Simulation summary

HSE predicts that CsSn3SiB7N7F11 (P1, no. 1) (remark: without LO-TO splitting) has a highest zone-center phonon of 1550 cm⁻¹.
PBE0 predicts that Ac2Zr2TaNbO12 (P2, no. 3) (remark: without LO-TO splitting) has a highest zone-center phonon of 765 cm⁻¹.
As measured, BiB3O6 (C2) has a highest zone-centre phonon of 1484 cm⁻¹ (single crystal, 300 K, polarized infrared reflectivity). r²SCANh gives BIBO (BiB3O6) (remark: without LO-TO splitting) a highest zone-center phonon of 1493 cm⁻¹.
r²SCAN+U predicts that CaVO3 (P21/c) (remark: without LO-TO splitting) has a highest zone-center phonon of 743 cm⁻¹.
r²SCAN gives double perovskite Ba2ScTaO6 (remark: without LO-TO splitting) a highest zone-center phonon of 812 cm⁻¹.
r²SCAN+U predicts that VO2F (Cc, no. 9) (remark: without LO-TO splitting) has a highest zone-center phonon of 1046 cm⁻¹.
r²SCAN+rVV10 predicts that Cs2In2O3 (P213, no. 198) (remark: without LO-TO splitting) has a highest zone-center phonon of 677 cm⁻¹.
PBEsol+U gives Ca2MnO4 (I41/acd) (remark: without LO-TO splitting) a highest zone-center phonon of 810 cm⁻¹.